Computed values

| Formula | Space group | Case | Method | Remark | Result | experimental value |
|---|---|---|---|---|---|---|
| TaVN2 | P-6m2 | - | DFT-PBEsol | - | incompressibility 356 GPa | - |
| ordered InTe0.5Se0.25S0.25 | Pm | 2D form, 2-layer slab | HSE06@PBE | - | computed lowest direct bandgap 1.278 eV | - |
| thortveitite-type In2Si2O7 | - | (110) face, t_film = 10.4 Å | HSE06@PBE | - | electron affinity 4.53 eV | - |
| ordered Sn0.25Ge0.75S0.5Se0.5 | Pm | S_i^0 defect, 32-atom supercell | HSE06@PBE | - | computed widest gap in the density of states around E_F 1.387 eV; computed HOMO-LUMO energy gap ΔE_HL 1.387 eV | - |
| ordered Sb2S1.5Te1.5 | P-1 | V_Sb^0 defect (6-fold site), 30-atom supercell | DFT-PBEsol | - | average nearest-neighbor outward relaxation at the defect site 0.126 Å; maximum host-atom displacement 0.429 Å | - |
| La2Ti2SiO9 | C2/m | - | DFT-HSE06 | - | computed widest gap in the density of states around E_F 4.181 eV; computed HOMO-LUMO energy gap ΔE_HL 4.181 eV | - |
| VS2 | P-3m1 | sheet, 2 layers | r²SCAN+rVV10 | - | cleavage energy E_cl 0.42 J m⁻² | - |
| ordered Hf0.5Ti0.5TaNbC3 | P3m1 | W_Hf defect, 1/4 substitution | DFT-PBEsol | - | unit-cell parameter a 3.139 Å; unit cell dimension c 15.34 Å; average distance from the dopant site to its 6 nearest neighbors 2.215 Å; volume change per atom -0.810 % | - |
| BaZrO3 | I4/mcm | N substituting for O (6-fold site), 16.7% N | DFT-r2SCAN | - | unit-cell parameter a 5.932 Å; unit cell dimension c 8.628 Å; average distance from the dopant site to its 2 nearest neighbors 2.194 Å; volume change per atom 2.020 % | - |
| orthorhombic GeS | Pnma | - | r²SCAN+rVV10 | - | unit-cell parameter a 10.61 Å; cell parameter along the b axis 3.602 Å; unit cell dimension c 4.437 Å | a = 10.47, b = 3.641, c = 4.297 Å (diffraction, on the paper's own axes) |
| zinc blende AlSb | - | (110) face, t_film = 13.1 Å | DFT-HSE06 | - | IP 5.28 eV | ionisation energy 5.22 eV (single crystal, (110) face, 2e+17 carriers per cm³, 300 K, p-type, photoemission threshold) |
| ordered Sn0.125Si0.375Ge0.5 | P-43m | - | LDA+SOC | doubtful: it includes the strain energy of another functional's geometry | energy relative to the composition-weighted average of SiGe and SnGe in their F-43m forms 35.29 meV atom⁻¹ | - |